Calculated properties

According to derived from a Pourbaix diagram (r2SCAN, with tabulated energies of ions and oxides), Ni2Te2Tl (#139) has a worst-case Pourbaix instability ΔG_pbx normalised per nickel atom (pH = 14, E = −0.2 to 0.2 V) of 0.21 eV.